Calculated properties

[r²SCAN] Mo1 W7 (#166) (remark: 47% if the elements aren't told apart): fractional area of the dominant set of symmetry-equivalent faces on the Wulff polyhedron = 24 %
[r²SCAN] F2 Fe2 O1 Se2 Sr2 (#139), O interstitial: O–host binding energy for a single guest atom = 0.57 eV, volume change on inserting one O atom = 11.7 Å³, change in total magnetization of the cell upon insertion of one O atom = 0.00 μ_B
[r²SCAN] PtS-type platinum(II) oxide, Cl at an interstitial site: volume change on inserting one Cl atom = 23.5 Å³, change in total magnetization of the cell upon insertion of one Cl atom = 0.00 μ_B
[r²SCAN] Be15Ge16AsP32 (P-4): D_calc = 3.46 g cm⁻³, energy above the convex hull of competing phases = 44 meV per atom, cohesive energy of the solid = 3.88 eV atom⁻¹, DOS at EF = 0.09 per eV per atom
[r²SCAN] aluminum arsenide: D_calc = 3.70 g cm⁻³, energy above the convex hull of competing phases = -631 meV per atom; vs observed: density = 3.76 g/cm³ (cubic, 300 K)
[HSE] Zn3WN4 (Pmn21): theoretical smallest direct gap = 4.08 eV
[HSE] As1 Ge2 P3 Zn2 (#5): HSE06 hole complexity factor = 1.1, hole mass mh along the lowest-mass direction with the HSE06 hybrid functional = 0.37 m_0, HSE06 hole effective mass along the heaviest direction = 0.45 m_0, HSE06 minimum direct VB1–VB2 splitting near the VBM = 0.05 eV, assured p-type complexity factor at the HSE06 level = 1.1, assured hole density-of-states effective mass (HSE06) = 0.43 m_0
[r²SCAN] N32 Nb31 Rh1 (#221): ΔHf = -1.05 eV atom⁻¹
[r²SCAN] beta′-AgZn: D_calc = 9.27 g cm⁻³, energy above the convex hull of competing phases = 19 meV per atom, cohesive energy of the solid = 2.19 eV atom⁻¹, DOS at EF = 0.24 per eV per atom
[r2SCAN+rVV10] Cd2 Cl5 Rb1 (#63): modulus of rigidity (G) = 12 GPa, Young's modulus E = 31 GPa
[r²SCAN] rock-salt yttrium nitride (#225): bulk modulus B0 = 170 GPa
[the study of doping limits (r2SCAN+rVV10, against HSE06's band edges)] Ag1 In1 S4 Sn1 (#74): EF − EV at the p-type doping limit = 0.69 eV, n-type pinning energy below the CBM = -0.28 eV
[r²SCAN] Ca3 Ga1 N3 (#176), neutral N vacancy, N-rich: defect formation energy = 1.89 eV
[HISS] Ga2 Se1 Si1 (#122): theoretical HISS band gap = 2.04 eV, theoretical Eg^dir − Eg (HISS) = 0.18 eV
[r²SCAN] Ge1 Rh2 (#62): lowest E_f (antisite pair) = 2.75 eV
[r²SCAN] C2 Gd4 I5 (#71): theoretical E_gap = 0.00 eV
[r²SCAN] Y4BiS2 (Cmcm): magnetic moment per atom = 0.00 μB per atom
[r2SCAN+U] monoclinic Sr2CaWO6: cell volume per atom = 13.9 Å³ per atom; vs observed: volume = 13.84 Å³/atom (293 K, diffraction)
[RPBE] Co1 La3 Sn7 (#38), (001) face: Ead of H using RPBE = -0.18 eV, RPBE adsorption energy of OH = -1.43 eV, relative adsorption energy Ead(H) − Ead(OH) at the RPBE level = 1.25 eV
[r2SCAN+U] Fe1 Li1 Mn1 O4 (#74): D_calc = 4.26 g cm⁻³, energy above the convex hull of competing phases = 19 meV per atom
[HSE06+D3] lithium calcium germanate (#121): magnetic moment per atom = 0.00 μB per atom
[RPBE] Ir3 Ti4 W1 (#139) (remark: −1.05 eV on another face): Ead of H using RPBE = -0.646 eV
[the study of a defect (r2SCAN+rVV10, against HSE06's band edges)] Bi4 Se3 Te3 (#160), Ni at an interstitial site: mid-gap defect formation energy in the most favourable chemical-potential limit = 0.71 eV, interstitial formation energy at mid-gap (elemental reference) = 0.64 eV
[HSE] Ag2 C2 Cd1 O6 (#148): theoretical smallest direct gap = 3.61 eV, theoretical band-gap energy (incl. SOC) = 3.01 eV, D_calc = 5.40 g cm⁻³, energy above the convex hull of competing phases = 26 meV per atom